Calculated properties

According to PBEsol, Zr₂TiCN₂ (space group P3m1, trigonal) has a volume per atom of 11.3 A^3/atom.
At the LDA level, CoNi₂Ga (space group P4/mmm, tetragonal) shows a volume per atom of 10.6 A^3/atom.
At the HISS level, manganese germanium nitride (MnGeN₂) (space group P6₃/mmc, hexagonal) shows a frequency of the lowest Γ-point optical mode (negative values denote imaginary frequencies) of 65.61 cm-1.
According to BEEF-vdW, tetragonal Sr₂CoOsO₆ has a total magnetic moment per atom of 0.46 μB per atom.
At the r²SCAN level, TaW₂Mo₅ (space group P4/mmm, tetragonal) shows a theoretical density of 13.40 g/cm3, a mean NN distance of 2.741 Å, an a-axis length of 6.338 Å and a unit-cell edge length c of 6.344 Å.
According to SCAN, MoAlF₆ (space group Fm3̄m, cubic) has a highest spin moment of any atom of 2.592 μB.
At the revTPSS level, Mo₂IrCo₅ (space group Amm2, orthorhombic) (remark: doubtful: it includes the strain energy of another functional's geometry) shows a formation energy of -0.08 eV atom⁻¹.
At the r²SCAN level, ScPt2Ge (space group Cmcm) shows a volume per atom of 16.6 A^3/atom.
At the OFR2 level, KReBr₆ (space group R3̄, rhombohedral) shows a DOS near E_F (about ±0.2 eV) of 0.598 states/eV per atom, a spin polarization ratio near the Fermi energy of 100 % and a highest spin moment of any atom of 1.652 μB.
According to PET-OMat-S (machine-learned potential), ordered Ge₀.₅Si₀.₅C (space group P3m1, trigonal) has a volume per atom of 11.6 A^3/atom.
According to PBEsol, ZrCoZn5 (space group P4/mmm) (-1.6% biaxial strain in the (001) plane) has a DOS near E_F (about ±0.2 eV) of 0.711 states/eV per atom, a strain energy of 1.888 meV per atom and a mean in-plane normal stress in the tension-positive convention of -1.183 GPa.
According to HLE17, CaHfN₂ (space group P4/nmm, tetragonal) (remark: doubtful) has an average electron effective mass of 0.42 m₀.
According to r²SCAN+SOC, MoFeIr₂ (space group P4/mmm, tetragonal) (-1.2% [001] uniaxial strain) has a DOS near E_F (about ±0.2 eV) of 0.664 states/eV per atom, a Fermi velocity averaged over the Fermi surface of 4.073 10⁵ m/s, a strain energy of 2.623 meV per atom and a uniaxial normal stress (compression negative) of -5.210 GPa.
According to r²SCAN, CdAlF₅ (space group Immm, orthorhombic) (cell parameters taken from CuAlF₅) has a mean NN distance of 1.755 Å and a mean bond length between the Cd site and its 2 nearest neighbours of 1.978 Å.
When C16H24Cl4CuN2 (C2) is measured, the volume is 11.25 Å³/atom (293 K, diffraction). At the HSE06+D3 level, C₁₆H₂₄Cl₄CuN₂ (space group C2, monoclinic) shows a volume per atom of 10.8 A^3/atom.
At the PBEsol level, AuPd₅ (space group C2/m, monoclinic) (under 16 GPa) shows a volume per atom of 14.0 A^3/atom.
According to r²SCAN, ScRhCoSi₂ (space group C2, monoclinic) (-0.5% [100] uniaxial strain) has a DOS near E_F (about ±0.4 eV) of 0.459 states/eV per atom, a strain energy of 0.318 meV per atom and a uniaxial normal stress (compression negative) of -1.460 GPa.
According to HSE06, CaIr₂In₇ (space group I4/mmm, tetragonal) has a volume per atom of 22.8 A^3/atom.
According to PET-OMat-S (machine-learned potential), Ru₃Ir₂Co₅ (space group P3m1, trigonal) (remark: without LO-TO splitting) has a highest-frequency Γ mode without LO–TO splitting of 276 cm-1.
At the MACE-MPA-0+D3(BJ) (machine-learned potential) level, Mg₂Al₂S₃Te₂ (space group P3̄m1, trigonal) shows a formation energy of -1.05 eV atom⁻¹.
According to CAM-B3LYP, GaInAl₂N₄ (space group C2/m, monoclinic) has a calculated energy band gap of 6.43 eV.
At the HSE06 level, ZrTa₃Pt₂Ge₄ (space group P1, triclinic) (P1 configuration, 50% heteroatomic pairs) (remark: doubtful: it includes the strain energy of another functional's geometry) shows an energy relative to the ordered Cm structure of 16.68 meV per atom.
According to r²SCAN+rVV10, C₁₂H₁₂N₂Te₂ (space group P1̄, triclinic) (+3% [001] uniaxial strain, lateral dimensions fixed) has a calculated energy band gap of 1.56 eV.
At the BEEF-vdW level, IrCo₄Ni₂ (space group R3m, rhombohedral) shows a total magnetic moment per atom of 1.17 μB per atom.